Calculated properties

Within PBEsol+D3(BJ), the (110) surface of cubic zinc monosulfide (17.0 Å film) is found to have an ionization potential (IP) of 6.0 eV. When it is measured, the ionisation energy is 7.5 eV ((110) face, photoemission). Within LDA, a 2D sheet of 3R-tungsten(IV) sulfide (1 layer) is found to have an ionization potential (IP) of 5.9 eV. Experiment gives WS2 (R3m) an ionisation energy of 5.74 eV (film, 1 layer). The (010) surface of orthorhombic Al₃P₂As in Imm2, orthorhombic (17.8 Å film) was studied in HSE06@PBE, where its ionization potential (IP) equals 5.9 eV. Within PBE, the (010) surface of orthorhombic ditantalum pentoxide (Ta₂O₅) in Pmmn, orthorhombic (6.5 Å film) is found to have an ionization potential (IP) of 5.5 eV. The (110) surface of tetragonal GaAlN₂ in P4/mmm, tetragonal (4.1 Å film) was studied in r2SCAN+SOC, where its ionization potential (IP) equals 4.5 eV. Within rev-vdW-DF2, a 2D sheet of orthorhombic plumbous bromide (PbBr₂) in Cmce, orthorhombic (1 layer) is found to have an ionization potential (IP) of 7.2 eV. Within LDA, a 2D sheet of hexagonal MoSSe in P6₃mc, hexagonal (3 layers) (remark: doubtful) is found to have an ionization potential (IP) of 3.8 eV. The (11-20) surface of trigonal MgZnO₂ in P3m1, trigonal (9.9 Å film) was studied in PBE, where its ionization potential (IP) equals 5.7 eV. The (100) surface of orthorhombic InGaP₂ in Pmn2₁, orthorhombic (4.0 Å film) was studied in LDA, where its ionization potential (IP) equals 5.8 eV. Within PBE, the (110) surface of zircon (ZrSiO₄) (9.4 Å film) is found to have an ionization potential (IP) of 7.8 eV. Within PBE+U, the (100) surface of titanium(IV) oxide(B) in C2/m, monoclinic (11.6 Å film) is found to have an ionization potential (IP) of 5.9 eV. Measurements on TiO2 (anatase, I41/amd) find an ionisation energy of 7.3 eV (valence band maximum relative to vacuum). The (100) surface of tetragonal hafnium(IV) oxide (HfO₂) in P4₂/nmc, tetragonal (5.4 Å film) was studied in PBE, where its ionization potential (IP) equals 4.8 eV. The (11-20) surface of rhombohedral AlGaO₃ in R3c, rhombohedral (4.9 Å film) was studied in HSE06@PBE, where its ionization potential (IP) equals 8.1 eV. The (100) surface of orthorhombic In₅N₄As in Imm2, orthorhombic (3.7 Å film) was studied in r2SCAN, where its ionization potential (IP) equals 5.4 eV. A 2D sheet of monoclinic HfPt₃Se₈ in P2/m, monoclinic (2 layers) was studied in PBE+D3(BJ), where its ionization potential (IP) equals 5.0 eV. The (0001) surface of alpha-quartz SiO2 in P3221 (5.5 Å film) was studied in PW91, where its ionization potential (IP) equals 8.4 eV. In experiments on SiO2 (amorphous), the ionisation energy is 9.4 eV. A 2D sheet of orthorhombic WMoS₄ in Pmma, orthorhombic (3 layers) was studied in optB88-vdW, where its ionization potential (IP) equals 5.6 eV. The (11-20) surface of rhombohedral scandium orthoaluminate (ScAlO₃) in R3c, rhombohedral (10.1 Å film) was studied in RPBE, where its ionization potential (IP) equals 6.5 eV. Within rSCAN, the (001) surface of cristobalite-type germanium(IV) oxide in P4₁2₁2, tetragonal (7.2 Å film) is found to have an ionization potential (IP) of 8.4 eV. Within HSEsol, a 2D sheet of Pb₃ICl₅ (remark: doubtful) is found to have an ionization potential (IP) of 7.6 eV. Within PBEsol, a 2D sheet of Sn₂Ge₂Se₃S (remark: doubtful) is found to have an ionization potential (IP) of 4.7 eV. A 2D sheet of alpha-stannous sulfide in Pnma, orthorhombic (1 layer) was studied in r2SCAN+rVV10, where its ionization potential (IP) equals 4.9 eV. When SnS (Pnma) is measured, the ionisation energy is 4.71 eV (single crystal, 300 K, XPS). A (110) film of BP (about 11 Å thick, with As for the outermost P) was studied in PBE, where its ionization potential (IP) equals 5.2 eV. Within PBE0@PBE, a sheet of beta-PbO in Pbcm (3 layers) is found to have an ionization potential (IP) of 5.9 eV. The (11-20) surface of trigonal Zn₂SeS in P3m1, trigonal (5.8 Å film) was studied in PBE, where its ionization potential (IP) equals 5.9 eV. Within MS2, a 2D sheet of CdI2-type hafnium(IV) selenide (3 layers) is found to have an ionization potential (IP) of 5.7 eV. The (10-10) surface of hexagonal PbZnSSe in P6₃mc, hexagonal (10.2 Å film) was studied in SCAN, where its ionization potential (IP) equals 5.4 eV. The (010) surface of MgV2O6 in C2/m (3.5 Å film) was studied in PBEsol, where its ionization potential (IP) equals 7.4 eV. The (001) surface of monoclinic GeSiO₄ in P2₁/c, monoclinic (4.7 Å film) was studied in SCAN, where its ionization potential (IP) equals 7.7 eV. A 2D sheet of orthorhombic indium monobromide (InBr) in Cmcm, orthorhombic (3 layers) was studied in LDA, where its ionization potential (IP) equals 4.8 eV. The (001) surface of columbite-type tin(IV) oxide (10.6 Å film) was studied in HSE06@PBE, where its ionization potential (IP) equals 8.7 eV. Measurements on SnO2 (rutile, P42/mnm) find an ionisation energy of 8.5 eV. The (001) surface of B1 lanthanum monoarsenide (12.2 Å film) was studied in r2SCAN, where its ionization potential (IP) equals 3.8 eV.